Simulation summary

| crystal | space group | system | measured | method | remark | result |
|---|---|---|---|---|---|---|
| Zn2SSe | R3m | neutral Se vacancy, 28-atom cell | - | HSE06@PBE | - | calculated widest gap near the Fermi level 2.950 eV; calculated gap between filled and empty levels 2.950 eV |
| HfSnSi2O8 | I-4m2 | - | - | hybrid DFT (HSE06) | - | calculated widest gap near the Fermi level 4.679 eV; calculated gap between filled and empty levels 4.679 eV |
| GaAl5AsP5 | Pmm2 | neutral P-on-Al antisite (next to 4 P), 24-atom cell | - | hybrid DFT (HSE06) | - | calculated widest gap near the Fermi level 0.808 eV; calculated gap between filled and empty levels 0.155 eV; largest spin moment on one atom 0.000 μB |
| ordered PbS0.5Se0.5 | C2/m, No. 12 | aluminum on the lead site (next to 2 S and 4 Se), 12.5% Al | undoped PbS0.5Se0.5 (alloy, Fm-3m): band gap 0.33 eV (300 K) | DFT (PBEsol) | - | calculated widest gap near the Fermi level 0.335 eV; calculated gap between filled and empty levels 0.000 eV |
| Sb1 Sc1 Se1 Te2 | R3m, No. 160 | neutral tellurium interstitial, 35-atom cell | - | PBE+D3(BJ) | - | calculated widest gap near the Fermi level 0.445 eV; calculated gap between filled and empty levels 0.445 eV |
| As2 Mn1 O6 | P-31m, No. 162 | - | - | DFT (PBE) | - | calculated widest gap near the Fermi level 0.374 eV; calculated gap between filled and empty levels 0.374 eV |
| W3MoS8 | P-6m2 | V substituting for Mo, 1 in 4 | Mo0.25W0.75S2 (alloy, P63/mmc): optical gap 1.9 eV (1 layer, reflectance contrast at room temperature) | GFN1-xTB (tight binding) | doubtful: it relaxed to a cell whose proportions differ from the given one's by over 8% | calculated widest gap near the Fermi level 0.493 eV; calculated gap between filled and empty levels 0.000 eV |
| WMoSe4 | P-6m2 | neutral W-on-Se antisite (next to 3 Mo), 24-atom cell | Mo0.5W0.5Se2 (monolayer, P63/mmc): optical gap 1.65 eV (monolayer, 12 K, photoluminescence) | HSEsol | - | calculated widest gap near the Fermi level 0.450 eV; calculated gap between filled and empty levels 0.194 eV; net spin moment of the cell 2 μB; largest spin moment on one atom 1.071 μB |
| ordered BaZr0.5Ti0.5O3 | Fm-3m, No. 225 | neutral titanium-site vacancy, 40-atom cell | undoped BaZr0.5Ti0.5O3 (alloy, Pm-3m): band gap 3.3 eV (diffuse reflectance) | DFT (PBE) | doubtful: the moment doesn't fit the electron count, so bands are partly filled on this k-mesh | calculated widest gap near the Fermi level 1.680 eV; calculated gap between filled and empty levels 0.000 eV |
| ordered Ga0.5Al0.5N | P3m1, No. 156 | zinc on the gallium site (site 1 of 2), 1 in 8 | - | DFT (r2SCAN) | - | calculated widest gap near the Fermi level 3.020 eV; calculated gap between filled and empty levels 0.000 eV |
| Bi1 Sb3 Te6 | Cm, No. 8 | neutral antimony-site vacancy (site 1 of 3), 30-atom cell | undoped Bi1 Sb3 Te6 (alloy, R-3m): band gap 0.17 eV (FTIR absorption edge) | HSEsol | - | calculated widest gap near the Fermi level 0.427 eV; calculated gap between filled and empty levels 0.000 eV |
| S1 Se2 Y2 | P-6m2, No. 187 | under -1% of biaxial strain in the (0001) plane (on the ordered crystal's own axes) | - | PBE0 | - | calculated widest gap near the Fermi level 2.430 eV; calculated gap between filled and empty levels 2.430 eV |
| ordered Sn0.75Ge0.25SSe | P-3m1, No. 164 | - | - | hybrid DFT (HSE06) | - | calculated widest gap near the Fermi level 0.871 eV; calculated gap between filled and empty levels 0.871 eV |
| S1 Se2 Zn3 | P3m1, No. 156 | - | - | HSE06@PBE | - | calculated widest gap near the Fermi level 2.258 eV; calculated gap between filled and empty levels 2.258 eV |
| Al4 Ga1 N6 Y1 | Cm, No. 8 | - | - | DFT (PBEsol) | - | calculated widest gap near the Fermi level 2.717 eV; calculated gap between filled and empty levels 2.717 eV |
| tetragonal rutile SnO2 | - | neutral tin-site vacancy, 24-atom cell | undoped SnO2 (P42/mnm): band gap 3.5 eV (approximate) | DFT-LDA | - | calculated widest gap near the Fermi level 0.904 eV; calculated gap between filled and empty levels 0.000 eV |
| ordered Mg0.6Zn0.4O | R-3m, No. 166 | neutral magnesium-site vacancy (site 1 of 2), 40-atom cell | - | r2SCAN+D4 | doubtful | calculated widest gap near the Fermi level 3.002 eV |
| F2 Lu1 Se2 Y1 | R-3m, No. 166 | - | - | PBEsol0 | - | calculated widest gap near the Fermi level 3.323 eV; calculated gap between filled and empty levels 3.323 eV |
| antifluorite Li2Se | - | - | - | revPBE | - | calculated widest gap near the Fermi level 3.596 eV; calculated gap between filled and empty levels 3.596 eV |
| Al2 In1 N3 | Cmc21, No. 36 | neutral aluminum-site vacancy (site 1 of 2), 24-atom cell | - | DFT (r2SCAN) | - | calculated widest gap near the Fermi level 0.549 eV; calculated gap between filled and empty levels 0.116 eV |
| ordered Sn0.5Si0.5C | R3m, No. 160 | lead on the silicon site, 1 in 7 | - | HSE06@PBE | - | calculated widest gap near the Fermi level 1.935 eV; calculated gap between filled and empty levels 1.935 eV |
| Al1 Sb1 | - | neutral aluminum-on-antimony antisite, 32-atom cell | undoped Al1 Sb1 (F-43m): band gap 1.62 eV (300 K) | LAK | - | calculated widest gap near the Fermi level 1.325 eV; calculated gap between filled and empty levels 0.000 eV |
| ordered Sn0.25Ge0.25Si0.5O2 | C2/m, No. 12 | - | - | WC | - | calculated widest gap near the Fermi level 2.333 eV; calculated gap between filled and empty levels 2.333 eV |
| Al2GaBNP3 | Amm2 | neutral B interstitial, 32-atom cell | - | DFT (r2SCAN) | - | calculated widest gap near the Fermi level 0.232 eV; calculated gap between filled and empty levels 0.000 eV |
| SnGe4SiN8 | C2/m | C substituting for N (next to 3 Ge and 1 Si), 6.25% C | - | PBE+D3(BJ) | - | calculated widest gap near the Fermi level 0.972 eV; calculated gap between filled and empty levels 0.000 eV |
| Mg1 O6 Zn5 | Cm, No. 8 | neutral oxygen-site vacancy (site 6 of 6), 36-atom cell | - | hybrid DFT (HSE06) | - | calculated widest gap near the Fermi level 2.859 eV; calculated gap between filled and empty levels 2.859 eV |
| ordered Si0.5Ge0.5 | R-3m, No. 166 | arsenic on the silicon site, 1 in 14 | Si0.5Ge0.5 (alloy, amorphous): optical gap 1.45 eV (film, hydrogenated a-Si,Ge:H, about 50 at.% Ge, glow discharge, Tauc plot) | mBJ | - | calculated widest gap near the Fermi level 1.086 eV; calculated gap between filled and empty levels 0.000 eV |
| ordered In0.25Ga0.75Te0.5Se0.5 | P3m1, No. 156 | neutral indium-on-gallium antisite (next to 1 Ga and 3 Te), 32-atom cell | - | r2SCAN+D3(BJ) | - | calculated widest gap near the Fermi level 0.542 eV; calculated gap between filled and empty levels 0.542 eV |
| Te1 Zn1 | I-4m2, No. 119 | iodine on the tellurium site, under -1.2% of biaxial strain in the (001) plane, 12.5% I | undoped Te1 Zn1 (zincblende, F-43m): band gap 2.28 eV (300 K) | PBE+D3 | - | calculated widest gap near the Fermi level 1.004 eV; calculated gap between filled and empty levels 0.000 eV |
| SrF2 | Pnma | O substituting for F (3-fold site), 1 in 16 | - | DFT (PBEsol) | - | calculated widest gap near the Fermi level 5.039 eV; calculated gap between filled and empty levels 0.736 eV |
| Na3 O4 V1 | I-42m, No. 121 | - | - | PBE0+D3(BJ) | - | calculated widest gap near the Fermi level 6.359 eV; calculated gap between filled and empty levels 6.359 eV |
| Ba2 O6 Sn1 Ti1 | Amm2, No. 38 | neutral oxygen-site vacancy (next to 1 Sn and 1 Ti), 40-atom cell | - | DFT-LDA | - | calculated widest gap near the Fermi level 1.412 eV; calculated gap between filled and empty levels 1.412 eV |